Computed values

Compound & Symmetry & System & experiment & Functional & Remark & Average volume per atom [Å³ per atom] \\
\hline
Au4AgIn & Cmmm & - & - & DFT (PBEsol) & - & 17.6 \\
CrGeO2 & R-3m & - & - & DFT (PBEsol) & - & 11.7 \\
CaRhSiN & P4/nmm & - & - & DFT-LDA & - & 15.0 \\
Fe2In & P-3m1 & - & - & DFT-LDA & - & 13.5 \\
1T-NbS2 & P-3m1 & - & - & DFT-LDA & - & 17.8 \\
CrB-type YGe & - & - & - & PET-MAD-S 1.6 (machine-learned potential) & - & 22.9 \\
In4TeS & Amm2 & - & - & HSE12s & - & 28.3 \\
Sr4Hg3Ga & Pmm2 & - & - & PET-OMat-S (machine-learned potential) & - & 33.8 \\
wolframite-type MnMoO4 & P2/c & - & MnMoO4 (C2/m): volume = 14.23 Å³/atom (diffraction) & DFT (PBEsol) & not the ground state & 10.9 \\
Cu4TiGeSe3S3 & Cm & 1 + 1 superlattice & - & r2SCAN meta-GGA & - & 19.9 \\
Ta2Mo2CoIrRh2 & Pmmm & 1/1 SL & - & r2SCAN+rVV10 & - & 14.6 \\
ordered LiAuSe0.5S0.5 & Amm2 & 1/1 SL & - & PET-OMAD-S (machine-learned potential) & - & 23.1 \\
PtZn3 & I4/mmm & - & - & r2SCAN meta-GGA & - & 14.0 \\
CeAgGe & P6_3mc & - & volume = 22.98 Å³/atom (diffraction) & DFT (PBEsol) & - & 21.5 \\
Zr2GaC & R3m & - & - & SevenNet-0 (machine-learned potential) & - & 17.4 \\
Sc3CuPt & P2/m & 1 + 1 superlattice & - & r2SCAN+SOC & - & 20.0 \\
Ti3Mn3O & P-31m & 2/2 SL & - & DFT (PBEsol) & - & 13.2 \\
ZrTiSi & Pma2 & 2 + 2 superlattice & - & HSE06 hybrid DFT & - & 17.6 \\
NbCuNi & Imma & 1 + 1 superlattice & - & r2SCAN meta-GGA & - & 13.1 \\
W3Au & Pm-3n & - & - & r2SCAN meta-GGA & - & 16.0 \\
Sc6AsPS4 & Pmmm & 1/1 SL & - & PET-OMat-S (machine-learned potential) & - & 18.5 \\
CuHg2GaSe2S2 & Cm & 2/2 SL & - & DFT (PBEsol) & - & 23.5 \\
δ-WN & P-6m2 & - & volume = 10.23 Å³/atom (diffraction) & SevenNet-l3i5 (machine-learned potential) & - & 10.4 \\
LaRuGe & P4/nmm & - & - & r2SCAN meta-GGA & - & 22.2 \\
ordered Cs0.5Rb0.5CuS0.5Se0.5 & Cm & 2/2 SL & - & DFT (PBEsol) & - & 32.3 \\
ZrTiIr & Imma & - & - & r2SCAN meta-GGA & - & 17.5 \\
Ta4V2FeRu & P4/mmm & 1/1 SL & - & r2SCAN meta-GGA & - & 15.3 \\
B2 RhAl & - & - & - & r2SCAN+rVV10 & - & 13.2 \\
full-Heusler Sr2AuBi & - & - & - & r2SCAN meta-GGA & - & 31.6 \\
Cd2MgSe2Te & Imm2 & - & - & r2SCAN meta-GGA & - & 30.2 \\
In2SbAs & P4/nmm & 2 + 2 superlattice & - & r2SCAN meta-GGA & - & 25.7 \\
ordered ZnSe0.5S0.5 & P-4m2 & 2/2 SL & - & HSE06 hybrid DFT & - & 21.5 \\